{"formula": "Hf2Ti2C3N", "sg": "R3m", "xc": "optB88-vdW", "cell volume per atom [Å³ per atom]": 11.1}
{"formula": "B2 ZrRu", "case": "(001)-plane biaxial strain: +1.2%", "xc": "PBEsol", "cell volume per atom [Å³ per atom]": 17.1, "experiment": "unstrained ZrRu (Pm-3m): volume = 17.21 Å³/atom (diffraction)"}
{"formula": "GST-124", "case": "nanosheet, ε_xx = +4%, other strain components zero, x ∥ shortest lattice vector", "xc": "LDA", "remark": "doubtful", "IP [eV]": 4.93}
{"formula": "Sc2ZrAs2S2", "sg": "Pmmm", "case": "+1.5% biaxial strain in the (010) plane", "xc": "PBEsol", "cell length a [Å]": 5.242, "lattice constant b [Å]": 5.252, "lattice parameter c [Å]": 5.381, "crystal density [g/cm³]": 4.428, "average nearest-neighbor distance [Å]": 2.622, "minimum first-shell coordination distance d_min of As [Å]": 2.621}
{"formula": "WZrS2Te2", "sg": "P-6m2, hexagonal", "xc": "PBE+D3(BJ)", "D(E) averaged from about 0.2 eV below to about 0.2 eV above E_F [states/eV per atom]": 0.549, "Voigt–Reuss–Hill shear modulus [GPa]": 24.01, "polycrystalline Young's modulus (Hill) [GPa]": 61.67, "elastic tensor component C11 [GPa]": 129.5, "elastic tensor component C12 [GPa]": 49.25, "elastic tensor component C13 [GPa]": 16.57}
{"formula": "Ru4Ge3Si", "sg": "R3, rhombohedral", "xc": "PET-MAD-S 1.6 (machine-learned potential)", "heat of formation [eV atom⁻¹]": -0.35}
{"formula": "Li2CuN", "sg": "P3m1, trigonal", "xc": "PET-MAD-S 1.6 (machine-learned potential)", "cell volume per atom [Å³ per atom]": 10.7}
{"formula": "SbAsF6", "sg": "Pm, monoclinic", "case": "+1.8% [100]/[010] shear strain", "xc": "PET-MAD-S 1.6+D3(BJ) (machine-learned potential)", "remark": "doubtful: it relaxed to a cell whose proportions differ from the given one's by over 8%", "elastic strain energy [meV atom⁻¹]": 0.133, "shear stress [GPa]": 0.147}
{"formula": "Cs2TlNiF6", "sg": "Fm-3m, cubic", "xc": "HSE06", "highest spin magnetic moment among all atomic sites [Bohr magnetons]": 1.574}
{"formula": "Pt3Ni3Ge2Si", "sg": "Pm", "case": "-1.5% biaxial strain in the (001) plane", "xc": "r2SCAN", "D(E) averaged from about 0.2 eV below to about 0.2 eV above E_F [states/eV per atom]": 0.241}
{"formula": "HfZrSe6", "case": "nanosheet, biaxially strained in plane by +3%", "xc": "PBEsol", "average nearest-neighbor distance [Å]": 2.552, "out-of-plane distance between the outermost atoms [Å]": 6.003, "minimum first-shell coordination distance d_min of Zr [Å]": 2.737, "distance from zirconium to the furthest atom in its first coordination sphere [Å]": 2.905}
{"formula": "AuAsSSe", "sg": "Amm2, orthorhombic", "case": "external pressure of 1 GPa", "xc": "PBEsol", "remark": "doubtful", "lattice parameter c [Å]": 12.14}
{"formula": "YSc2In3N6", "sg": "P4mm, tetragonal", "case": "P4mm atomic arrangement with 40% mixed pairs", "xc": "PBEsol", "cell volume per atom [Å³ per atom]": 12.4}
{"formula": "NbWO4", "sg": "Pmn21, orthorhombic", "xc": "r2SCAN", "cell volume per atom [Å³ per atom]": 11.4}
{"formula": "Rb5AgTe3", "sg": "P-62m, hexagonal", "case": "constrained to the K5AgTe3 lattice", "xc": "PBEsol", "remark": "without LO-TO splitting", "highest optical phonon frequency at Γ [cm^-1]": 151}
{"formula": "HfTiO4", "sg": "Pmn21", "case": "at 10 GPa", "xc": "optB88-vdW", "hole effective mass (harmonic mean over directions) [m₀]": 1.924}
{"formula": "W2MoS6", "case": "sheet, +0.5% biaxial strain in its plane", "xc": "PBEsol", "calculated E_gap [eV]": 1.79}
{"formula": "Nb4Hf2C3", "sg": "C2/m, monoclinic", "xc": "r2SCAN", "calculated E_gap [eV]": 0.00}
{"formula": "Ba2TiPbO6", "sg": "Fm-3m, cubic", "xc": "MACE-MPA-0 (machine-learned potential)", "cell volume per atom [Å³ per atom]": 14.6}
{"formula": "MnCo3", "sg": "Pm-3m, cubic", "xc": "PBEsol", "K_0 [GPa]": 188}
{"formula": "Ta2Mo4Co7", "sg": "R3m", "xc": "MACE-MPA-0 (machine-learned potential)", "cell volume per atom [Å³ per atom]": 13.0}
{"formula": "MoFeIn", "sg": "I4mm, tetragonal", "xc": "PET-OMat-S (machine-learned potential)", "Voigt–Reuss–Hill shear modulus [GPa]": 59.71, "polycrystalline Young's modulus (Hill) [GPa]": 155.7, "elastic tensor component C11 [GPa]": 204.9, "elastic tensor component C12 [GPa]": 93.50, "elastic tensor component C13 [GPa]": 108.7, "elastic tensor component C33 [GPa]": 165.1}
{"formula": "bismuth tungsten oxide", "sg": "Cmce, orthorhombic", "case": "uniaxial strain ∥ [001]: +2%", "xc": "r2SCAN", "cell volume per atom [Å³ per atom]": 13.5, "experiment": "unstrained Bi2WO6 (Pca21): volume = 13.53 Å³/atom (296 K, diffraction)"}
{"formula": "HfZr3Se8", "sg": "P-3m1", "case": "+1.6% biaxial strain in the (0001) plane, other dimensions held", "xc": "GFN1-xTB (tight binding)", "remark": "doubtful: it relaxed to a cell whose proportions differ from the given one's by over 8%", "frequency of the lowest Γ-point optical mode (negative values denote imaginary frequencies) [cm^-1]": 35.44}